compound; space group; case; method; remark; highest Γ-point phonon frequency [cm⁻¹]; experiment
NbTiCN; P3m1; -; PET-OMat-S (machine-learned potential); without LO-TO splitting; 596; -
ZrO2; P42/nmc; +1% uniaxial strain along [110]; GGA-PBEsol; without LO-TO splitting; 639; unstrained ZrO2 (tetragonal, P42/nmc): highest zone-centre phonon 648 cm⁻¹ (powder, Raman spectroscopy)
Ti2TaAl5; P4/mmm; -; r²SCAN; without LO-TO splitting; 342; -
Sc2Ge; P63/mmc; -; GGA-PBEsol; without LO-TO splitting; 270; -
AuCd; P63/mmc; cell parameters taken from AuSn; GGA-PBEsol; without LO-TO splitting; 147; -
ε-HfH2; I4/mmm; -; GGA-PBEsol; without LO-TO splitting; 1385; -
CuPt-ordered InP0.5As0.5; -; -; PET-OMAD-S (machine-learned potential); without LO-TO splitting; 304; -
L21 ScPd2In; -; -; DFT-LDA; without LO-TO splitting; 220; -
alpha-Li2O; -; -; GGA-PBEsol; without LO-TO splitting; 539; highest zone-centre phonon 520 cm⁻¹ (antifluorite, powder, Raman spectroscopy)
LiPdAl2; Fm-3m; -; PET-OMAD-S (machine-learned potential); without LO-TO splitting; 421; -
ZrCoAs; F-43m; -; GGA-PBEsol; without LO-TO splitting; 258; -
SiC; P3m1; +1% uniaxial strain along [1-100]; GGA-PBEsol; without LO-TO splitting; 909; unstrained SiC (3-layer polytype, F-43m): highest zone-centre phonon 795 cm⁻¹ (Raman)